First-principles data

Calculations on Ge1 O8 Si3 [#5] ((001)-plane biaxial strain: +0.8%) with PET-OMat-S (machine-learned potential) yield a volume of 15.6 Å³ per atom.

With PBEsol, we obtain for K3 O8 Ta1 [#121] ((001)-plane biaxial strain: +0.75%) a volume of 15.1 Å³ per atom.

With PBEsol, we obtain for Nb2TiWO8 [Cm] a volume of 12.4 Å³ per atom.

With rev-vdW-DF2, we obtain for Pb1 Se1 [#194] a volume of 36.0 Å³ per atom. Experimentally, Pb1 Se1 (Fm-3m) has a volume of 28.67 Å³/atom (298 K, diffraction).

Calculations on MgGeN2 [P21/c] (-2% biaxial strain in the (010) plane) with RPBE yield a volume of 12.9 Å³ per atom.

Calculations on Ge4 Ni2 Pd1 Pt1 [#6] with PET-OMat-S (machine-learned potential) yield a volume of 15.3 Å³ per atom.

With PBEsol, we obtain for monoclinic Ba2BiTaO6 a volume of 15.6 Å³ per atom.

With PBEsol+D3(BJ), we obtain for Ba1 F1 Sb1 Zn1 [#129] a volume of 22.4 Å³ per atom. Experimentally, it has a volume of 24.08 Å³/atom (293 K, diffraction).

With LDA, we obtain for Al1 Ga6 Sb7 [#44] (under 1.5 GPa pressure) a volume of 27.2 Å³ per atom.

Calculations on Cu2 Hg1 Si1 Te4 [#40] with LDA yield a volume of 27.1 Å³ per atom.

With RPBE, we obtain for Cd1 O2 Zn1 [#123] a volume of 12.3 Å³ per atom.

With PBEsol, we obtain for Ni7 Pd1 [#10] ((001)-plane biaxial strain: -1.5%) a volume of 10.8 Å³ per atom.

With PBEsol, we obtain for Ti2CuAl [P4/mmm] a volume of 14.6 Å³ per atom.

Calculations on Mo1 N2 Nb1 [#123] with MACE-MPA-0 (machine-learned potential) yield a volume of 10.8 Å³ per atom.

Calculations on Fe2 Mo1 O8 W1 [#3] ((010)-plane biaxial strain: +1.6%) with PET-OMat-S (machine-learned potential) yield a volume of 11.9 Å³ per atom.

With r2SCAN, we obtain for Ga3 In5 Te8 [#5] a volume of 32.0 Å³ per atom.